Simulation summary

With MACE-MPA-0+D3(BJ) (machine-learned potential), we obtain for AlK2LaTe4 (space group C2/m) (remark: without LO-TO splitting) a highest optical phonon frequency at Γ of 192 1/cm. With GFN1-xTB (tight binding), we obtain for rock-salt AlP (space group Fm-3m) an average volume per atom of 17 Å3/atom. Calculations on BN (space group P63/mmc) (+3.6% biaxial strain in the (0001) plane, other dimensions held) with HSE03 yield a computed Eg (direct) of 4.359 eV. In experiments on BN (hexagonal (layered), P63/mmc), the smallest direct gap is 6.42 eV (film, 300 K, photocurrent excitation spectroscopy). Calculations on beta-NiS with PBE yield a density of states within about 0.2 eV of the Fermi energy of 0.460 states/eV per atom. Calculations on GaMg3O6Sc (space group R3m) with SevenNet-l3i5 (machine-learned potential) (remark: without LO-TO splitting) yield a highest optical phonon frequency at Γ of 648 1/cm. Calculations on AlB5N6 (space group Amm2) with LDA yield an average volume per atom of 10 Å3/atom. With MACE-MPA-0 (machine-learned potential), we obtain for In6Te7 (space group P21/m) (at p = 6 GPa) an average volume per atom of 28 Å3/atom. With LDA, we obtain for AgAlO2 (space group R3m) (at 3 GPa) a computed Eg (direct) of 1.946 eV.